{"formula": "ordered BaZr0.5Ti0.5O3", "sg": "Imm2", "case": "constrained to the Pb2ZrTiO6 lattice", "xc": "LDA", "remark": "doubtful", "calculated Eg (direct) [eV]": 2.303}
{"formula": "tin nitride (Sn3N4)", "sg": "P31c", "xc": "PBE0", "calculated Eg (direct) [eV]": 2.010, "experimental value": "Sn3N4 (γ, spinel, Fd-3m): band gap 1.6 eV (direct, approximate)"}
{"formula": "MgSiO3", "sg": "Cm", "xc": "GGA-PBEsol", "calculated Eg (direct) [eV]": 1.590, "experimental value": "MgSiO3 (enstatite, Pbca): band gap 8.8 eV (300 K, normal-incidence specular reflectance)"}
{"formula": "CaClF", "sg": "P63/mmc", "case": "ε_biax = +2% in the (11-20) plane, all other strains zero", "xc": "PBE+D3(BJ)", "calculated Eg (direct) [eV]": 5.569}
{"formula": "AlBN2", "sg": "P3m1", "case": "pressure: 4 GPa", "xc": "HSE06@PBE", "calculated Eg (direct) [eV]": 6.687}
{"formula": "ordered LuIn0.5Ga0.5O3", "sg": "P-6m2", "xc": "r²SCAN", "calculated Eg (direct) [eV]": 2.960}
{"formula": "ordered Cd0.75Hg0.25Te", "sg": "Pm", "xc": "PBE+D3", "calculated Eg (direct) [eV]": 0.197, "experimental value": "Cd0.75Hg0.25Te (alloy, F-43m): optical gap 1.15 eV (film, electrodeposited as x = 0.72, annealed at 300 C with Hg loss, optical absorption)"}
{"formula": "Al2InP3", "sg": "P3m1", "xc": "mBJ", "calculated Eg (direct) [eV]": 2.817}
{"formula": "ordered Mg0.25Cd0.75Te", "sg": "P3m1", "xc": "HSE06@PBE", "calculated Eg (direct) [eV]": 1.621}
{"formula": "O1-nickel dioxide", "sg": "P-3m1", "case": "ε_biax = +1.5% in the (0001) plane, all other strains zero", "xc": "GW (G0W0 from PBE)", "calculated Eg (direct) [eV]": 1.700}
{"formula": "BiSbTe3", "sg": "R3m", "xc": "B3PW91", "calculated Eg (direct) [eV]": 0.643}
{"formula": "ordered Mg0.75Cd0.125Zn0.125O", "sg": "P2/m", "case": "+1% equibiaxial strain in (010)", "xc": "vdW-DF-C09", "calculated Eg (direct) [eV]": 2.610}
{"formula": "Na3SbS4", "sg": "I-43m", "case": "+2.25% shear strain between [001] and [110]", "xc": "HSE06@PBE", "calculated Eg (direct) [eV]": 2.976}
{"formula": "aluminum nitride (AlN)", "xc": "GW (G0W0 from PBE)", "calculated Eg (direct) [eV]": 5.648, "experimental value": "band gap 6.2 eV (wurtzite, 300 K, direct)"}
{"formula": "rutile titanium dioxide", "sg": "P42/mnm", "case": "+0.5% equibiaxial strain in (001)", "xc": "GW (G0W0 from PBE)", "calculated Eg (direct) [eV]": 3.256, "experimental value": "unstrained TiO2 (rutile, P42/mnm): smallest direct gap 3.2 eV"}
{"formula": "Na2Li2OSe", "sg": "R-3m", "xc": "GGA-PBEsol", "calculated Eg (direct) [eV]": 1.260}
{"formula": "Sr2HfPbO6", "sg": "I4/m", "xc": "WC", "calculated Eg (direct) [eV]": 2.059}
{"formula": "ordered In0.5Al0.5P", "sg": "P-4m2", "case": "uniaxial strain ∥ [001]: +2.4%, transverse dimensions constant", "xc": "HSE06@PBE", "calculated Eg (direct) [eV]": 2.335, "experimental value": "In0.5Al0.5P (zincblende random alloy, F-43m): smallest direct gap 2.6 eV (film, low-temperature optical absorption)"}
{"formula": "magnesium oxide (MgO)", "case": "+3% uniaxial strain parallel to [111]", "xc": "LDA", "calculated Eg (direct) [eV]": 4.710, "experimental value": "unstrained MgO (Fm-3m): band gap 7.8 eV (direct)"}
{"formula": "O6PbSn2Sr", "sg": "I-42m", "case": "-1.5% uniaxial strain parallel to [110]", "xc": "HSE06@PBE", "calculated Eg (direct) [eV]": 3.212}
{"formula": "C2PbSi", "sg": "P3m1", "case": "ε_biax = -1.5% in the (10-10) plane, all other strains zero", "xc": "GW (G0W0 from PBE)", "calculated Eg (direct) [eV]": 1.338}
{"formula": "wurtzite boron nitride", "case": "-0.8% equibiaxial strain in (10-10)", "xc": "GW (G0W0 from PBE)", "calculated Eg (direct) [eV]": 10.35, "experimental value": "BN (hexagonal (layered), P63/mmc): smallest direct gap 6.42 eV (film, 300 K, photocurrent excitation spectroscopy)"}
{"formula": "aluminum iodide (AlI3)", "case": "sheet, under an in-plane biaxial strain of +2%", "xc": "HSE", "calculated Eg (direct) [eV]": 3.507}
{"formula": "ordered Ga0.5Al0.5Sb", "sg": "P-4m2", "case": "pressure: 1 GPa", "xc": "HSE06@PBE", "calculated Eg (direct) [eV]": 1.048}
{"formula": "B1 cadmium sulfide", "xc": "HSE06@PBE", "calculated Eg (direct) [eV]": 2.883, "experimental value": "CdS (P63mc): band gap 2.4 eV (bulk)"}
{"formula": "SnSi5Ge6", "sg": "Pmm2", "case": "+0.75% uniaxial strain along [010]", "xc": "PBE0@PBE", "remark": "doubtful: the step to a band edge, which was taken from another method's bands, may not hold here", "calculated Eg (direct) [eV]": 1.396}
{"formula": "ordered Ge0.5Si0.5O2", "sg": "C2221", "case": "+1% uniaxial strain parallel to [001]", "xc": "HSE06@PBE", "calculated Eg (direct) [eV]": 6.099}
{"formula": "alpha-GaAsO4", "sg": "P3121", "xc": "PBE0@PBE", "calculated Eg (direct) [eV]": 5.769}
{"formula": "indium phosphate (InPO4)", "sg": "P3121", "case": "under +1.5% shear between [1-100] and [11-20]", "xc": "rev-vdW-DF2", "calculated Eg (direct) [eV]": 3.208}
{"formula": "rubidium auride (RbAu)", "sg": "Pm-3m", "xc": "HSE06@PBE", "calculated Eg (direct) [eV]": 2.015}
{"formula": "ordered Cs3OBr0.5I0.5", "sg": "P4/mmm", "xc": "GW (G0W0 from PBE)", "calculated Eg (direct) [eV]": 1.095}
{"formula": "In2Mg2O5", "sg": "C2/m", "xc": "RPBE+D3", "calculated Eg (direct) [eV]": 1.889}